Simulation summary

1. cubic cadmium(II) telluride: Stillinger-Weber (force field) shear modulus (Hill average) 19.92 GPa, Young's modulus (Hill average) 51.71 GPa, elastic constant C11 63.38 GPa, elastic constant C12 32.25 GPa, elastic constant C44 23.50 GPa; vs measured: shear modulus = 14.2 GPa, Young's modulus = 36.5 GPa, C11 = 53.3 GPa (cubic, single crystal, 300 K, ultrasonic or resonance frequency), C12 = 36.5 GPa (cubic, single crystal, 300 K, ultrasonic or resonance frequency), C44 = 20.18 GPa (293 K)
2. Y3TaO7 [Cmmm]: DFT-PBEsol (remark: doubtful: it includes the strain energy of another functional's geometry) formation energy -3.5 eV/atom
3. SnSi5 (tin silicide) [P2_1/m], under biaxial strain of -2% in the (001) plane: DFT-r2SCAN longest distance from Si to its first shell of neighbours 2.583 Å, strain normal to the (001) plane 1.090 %
4. anhydrite (CaSO4) [Cmcm], +1.6% uniaxial strain along [100]: DFT-r2SCAN lattice constant a 7.110 Å, lattice constant b 6.186 Å, lattice constant c 7.006 Å, density 2.934 g/cm³, mean distance to the nearest neighbour 1.621 Å, shortest distance from S to its first shell of neighbours 1.475 Å; vs measured: CaSO4 (Cmcm): a = 6.995, b = 6.245, c = 6.993 Å (diffraction, on the paper's own axes); unstrained CaSO4 (Cmcm): density = 2.96 g/cm³ (anhydrous)
5. disodium selenide [P6_3/mmc], using the Na2S cell parameters: DFT-PBEsol calculated band gap 1.4 eV
6. NbTa3Si4 (niobium tantalum silicide) [Pmmm]: PET-OMat-S (machine-learned potential) bulk modulus 166 GPa
7. Zn2SnSiO6 [R3]: DFT-r2SCAN hole mass (harmonic mean over directions) 2.501 m_e
8. ZnSiSb2 [P3m1], +1.2% uniaxial deformation along [0001]: DFT-PBE lattice constant a 4.308 Å, lattice constant c 7.178 Å, density 4.849 g/cm³, mean distance to the nearest neighbour 2.621 Å, shortest distance from Si to its first shell of neighbours 2.592 Å, longest distance from Si to its first shell of neighbours 2.721 Å